Calculations on InAl₂P₃ (Imm2) (+2.4% biaxial strain in the (001) plane) with HSE06 yield a calculated Eg of 2.09 eV.
Calculations on Sn₃S₂Se (Immm) with r2SCAN yield a heat of formation of -0.40 eV per atom.
Calculations on VNb₄ (R-3m) with r2SCAN yield a DOS within ~0.2 eV of EF of 1.529 states/eV per atom, a Drude plasma energy ħω_p averaged over directions of 6.939 eV, a free-carrier plasma energy in the ab plane of 6.819 eV, a c-axis Drude plasma frequency of 7.172 eV, a ⟨ρλ⟩ (orientational average) of 5.013 10⁻¹⁶ Ω m² and a ρλ figure of merit for basal-plane transport of 5.143 10⁻¹⁶ Ω m².
Calculations on B₇P₂Bi₃Sb₂ (R3m) with r2SCAN yield a heat of formation of 0.46 eV per atom.
With mBJ, we obtain for LiCuSe (F-43m) a hole eff. mass (directional harmonic avg.) of 0.576 mₑ.
Calculations on hexagonal GaP (-1.5% biaxial strain in the (10-10) plane) with optB88-vdW yield an average volume per atom of 20.3 Å³/atom. When unstrained GaP (F-43m) is measured, the volume is 20.24 Å³/atom (diffraction).
Calculations on Pt₄Cu (I4/m) with HSE06 (remark: without LO-TO splitting) yield an ω_max(Γ) of 187 1/cm.
With PBEsol, we obtain for kesterite Cu₂NiGeS₄ a heat of formation of -0.37 eV per atom.
With HSE06, we obtain for YRhTe (F-43m) a calculated Eg of 0.88 eV.
Calculations on ordered CdGe₀.₅Si₀.₅N₂ (I-4) (on the lattice of Zn2GeSiN4) with PBEsol (remark: without LO-TO splitting) yield an ω_max(Γ) of 993 1/cm.
Calculations on Ta₃Mo₅ (Fmmm) with HSEsol yield a calculated Eg of 0.00 eV.
Calculations on rhombohedral KNbO₃ (+2.4% biaxial strain in the (11-20) plane) with MS0 yield an average volume per atom of 13.7 Å³/atom. When unstrained KNbO3 (P4mm) is measured, the volume is 12.98 Å³/atom (diffraction).
With r2SCAN, we obtain for MgCdGe2As4 (I-4) (at 3 GPa) a lowest zone-centre optic mode frequency (negative when imaginary) of 53.19 1/cm.
Calculations on SrCaCuGa (Amm2) (on the lattice of SrCaPdGa) with PBEsol yield a ρ(300 K) of 31.0 μΩ cm.
Calculations on AlSiS (R-3m) with LDA yield a calculated minimum direct energy gap of 1.190 eV.
With PET-OMat-S (machine-learned potential), we obtain for NiPt₂Ag₃Bi₆ (R-3) a transverse elastic wave velocity in the polycrystal of 1.326 km s⁻¹ and a Debye temperature from elastic wave velocities of 152.8 K.
With MS-B86bl, we obtain for LiAg2SO4F (P-42m) a hole eff. mass (directional harmonic avg.) of 1.329 mₑ.
Calculations on CsNdS₂ (P6₃/mmc) (+1.5% biaxial strain in the (0001) plane) with CHGNet 0.3.0 (machine-learned potential) yield an average volume per atom of 32.3 Å³/atom.
Calculations on AgAl₂O₃Cl (Cm) with HSE06 (remark: without LO-TO splitting) yield an ω_max(Γ) of 890 1/cm.
With HSE06, we obtain for Cu2SiS3 (Imm2) a heat of formation of -0.57 eV per atom.
Calculations on Sn7Se2Te5 (C2/m) (+1.5% shear strain between [100] and [010]) with PET-OMAD-S (machine-learned potential) (remark: without LO-TO splitting) yield an ω_max(Γ) of 128 1/cm.
With r2SCAN, we obtain for ordered CdS₀.₅Se₀.₂₅Te₀.₂₅ (Cm) an average volume per atom of 28.5 Å³/atom.
Calculations on Pd₂In₃ (P-3m1) with optB88-vdW yield a DOS within ~0.2 eV of EF of 0.328 states/eV per atom.
Calculations on Sc₂SeP (R3m) with PBEsol yield a DOS within ~0.2 eV of EF of 0.515 states/eV per atom, an average vF of 3.552 10⁵ m/s, an isotropic shear modulus μ (Hill approximation) of 61.89 GPa, an E_Hill of 152.5 GPa, a single-crystal elastic constant C11 of 166.4 GPa and a single-crystal elastic constant C12 of 52.59 GPa.